Calculated properties

compound  symmetry  case  theory  magnetization M [μB/atom]  measured
NiFe  C2/m  -0.75% biaxial strain in the (001) plane  GGA-PBEsol  1.57  unstrained Fe0.5Ni0.5 (alloy, Fm-3m): saturation moment per atom = 1.65 μB (magnetisation)
Cl6 Mo1 V1  P-31m  -  HSE  0.62  -
Mn3NiN  P-4m2  +1.2% biaxial strain in the (001) plane  GGA-PBEsol  0.00  -
Fe1 N1 Ni1  P4/mmm  (001) biaxial strain, ε = +1%  GGA-PBEsol  0.77  -
CoAuAg2  Pmm2  -  GGA-PBE  0.46  -
RuRhCo8  P3m1  +1% uniaxial strain along [11-20]  GGA-PBE  1.29  -
Fe1 Nb1 Se4  P-6m2  +0.75% [11-20] uniaxial strain  LDA  0.24  -
As2 Mn1 O6  P-31m  -2.4% [11-20] uniaxial strain, lateral dimensions fixed  GGA-PBE  0.56  -
B27 FeB  -  -  GGA-PBE  0.58  saturation moment per atom = 0.56 μB (extrapolated to 0 K)
RbNi2F6  C2/c  -  r²SCAN  0.00  -
Pt3 V1  Pm-3m  (111) biaxial strain, ε = -1%  WC  0.32  unstrained Pt3 V1 (Pm-3m): saturation moment per atom = 0.025 μB (4.2 K, high-field magnetization to 150 kOe)
Ag1 Co2 Ni1  P4mm  -  GGA-PBE  0.96  -
Fe2 Ni8 Pd1 Pt1  Pm  -  LDA  0.94  -
Mn1 Te1  Fm-3m  FM  HSE  2.48  -
Fe1 Mn1 O6 Y2  P4/mmm  -  GGA-PBE  0.60  -
Sr2LaNiO5  Cmc21  -  r²SCAN  0.00  -